DFT results

compound & symmetry & system & observed & functional & remark & average volume per atom [Å³/atom] \\
\hline
AlHfO6Sr2 & Fm-3m, no. 225 & - & - & SCAN & - & 12.2 \\
chalcopyrite AgAlTe2 & - & +0.8% (110) biaxial strain & unstrained AgAlTe2 (I-42d): volume = 29.31 Å³/atom (diffraction) & r2SCAN & - & 31.0 \\
YAgSeS & Cm & - & - & LDA & - & 22.7 \\
Al6BaPt & P4/mmm, no. 123 & - & - & PBEsol & - & 20.3 \\
Al5N4Sb & I-4m2, no. 119 & - & - & LDA & - & 13.1 \\
ordered NbW0.5Mo4.5 & Immm, no. 71 & - & - & r2SCAN & - & 16.0 \\
ordered Cd0.5Zn0.5Sc2O4 & F-43m, no. 216 & - & - & PBEsol & - & 12.3 \\
Ga2O3 & Pbcn & +2% uniaxial strain along [001] & unstrained Ga2O3 (C2/m): volume = 10.44 Å³/atom (273 K, diffraction) & r²SCAN+rVV10 & - & 9.4 \\
FeO6Sr2Ta & Fm-3m, no. 225 & - & FeO6Sr2Ta (P21/c): volume = 12.57 Å³/atom (diffraction) & PBEsol+U & not the ground state & 12.4 \\
BaGe2LaZn2 & P-3m1, no. 164 & - & - & HSE06 & - & 25.5 \\
BiInSe3 & P2_1/m, no. 11 & - & - & HSE06 & - & 28.8 \\
GaAlB2As4 & Amm2 & - & - & HISS+SOC & - & 17.7 \\